Crystal, Symmetry, Case, Theory, Remark, Result, experimental value
C6H12, P21/c, at 3 GPa, HSE06+D3, -, largest C–ligand distance in the first coordination shell 1.094 angstrom; ΔV/V0 -16.28 %, -
Fe2Cu4SeS3, Cm, -, PBEsol+DMFT, -, calculated bandgap 0.00 eV, -
Ge₃S₄SeTe, -, "nanosheet, on the lattice of Sn3TeSeS4", PBEsol, doubtful, ionization energy 6.13 eV, -
Hg₃S₂Se, "R3m, No. 160", -, MACE-MPA-0 (machine-learned potential), -, elastic stiffness constant C44 11.34 GPa; VRH Poisson's ratio 0.362; polycrystalline longitudinal elastic wave velocity vl 2.936 km/s; polycrystalline transverse sound velocity 1.365 km/s; elastic Debye temperature θD 150.0 K, -
Al₅Y₄Zn, "Amm2, No. 38", -0.5% uniaxial strain along [100], HSE06, -, mean density of states in a window of roughly ±0.2 eV centred on EF 0.608 states/eV per atom; strain energy 0.247 meV per atom; applied uniaxial stress (σ > 0 for tension) -0.645 GPa, -
NaCl-type mercuric selenide, -, -, PET-OMat-S (machine-learned potential), -, volume 24.5 A^3/atom, HgSe (F-43m): volume = 27.98 Å³/atom (diffraction)
ordered Sc₄.₅Al₁.₅N, "P3̄m1, No. 164", -, MACE-MPA-0 (machine-learned potential), -, min. optical phonon freq. at Γ (imag. as negative) 104.3 cm-1, -
hexagonal Al₄C₄Si, -, "-3% biaxial strain in the (0001) plane, other dimensions held", r2SCAN, -, electron effective mass 0.34 mₑ, -
B₂Mn₂Y, "I4/mmm, No. 139", -, SCAN+rVV10, doubtful, heat of formation -0.39 eV atom⁻¹, -
C₄H₉N₅, "C2/c, No. 15", -, optB88-vdW, -, calculated bandgap 4.94 eV, -
Co₂F₂Na₂O₃, "C2, No. 5", -, r2SCAN, -, highest spin moment of any atom 2.840 μ_B, -
Ca₄PdS₆, "R3̄c, No. 167", -, LDA, doubtful: it includes the strain energy of another functional's geometry, heat of formation -1.89 eV atom⁻¹, -
SnSb2O6, C2/c, -2.4% biaxial strain in the (001) plane, SOGGA11, -, calculated bandgap 0.00 eV, -
W3Se2Te4, P-6m2, -, HISS, -, calculated bandgap 0.69 eV, -
Cu₉NiPt₂, "Cmmm, No. 65", +1.5% biaxial strain in the (001) plane, PBEsol, -, volume 12.0 A^3/atom, -
Al₄NiRh₃, "P4/mmm, No. 123", -, SevenNet-0 (machine-learned potential), -, volume 13.2 A^3/atom, -
AlHfZr, "P6₃/mmc, No. 194", -, vdW-DF, -, volume 20.9 A^3/atom, -
Ta₂Ti₃, "C2/m, No. 12", -, MACE-MPA-0 (machine-learned potential), doubtful: it relaxed to a cell whose proportions differ from the given one's by over 8%, bulk modulus 131 GPa, -
PtCuPTe2, Cmc21, -, PET-OMat-S (machine-learned potential), -, volume 22.0 A^3/atom, -
BiMoN₃, "Ama2, No. 40", -, BEEF-vdW, -, harmonic average of the effective mass of holes over crystal directions 0.485 mₑ; median energy of optical excitations 3.406 eV, -
ordered LuIn₀.₅Ga₀.₅CO, "P3m1, No. 156", -, SevenNet-0+D3(BJ) (machine-learned potential), -, min. optical phonon freq. at Γ (imag. as negative) 42.42 cm-1, -
Al₃Ga₄P₃Sb₄, "R3m, No. 160", -, PBEsol, -, heat of formation -0.18 eV atom⁻¹, -
CsSrH3, Pm-3m, -, PBEsol, -, heat of formation -0.40 eV atom⁻¹, -
Al₄BInP₆, "Cm, No. 8", -, LDA, -, volume 19.2 A^3/atom, -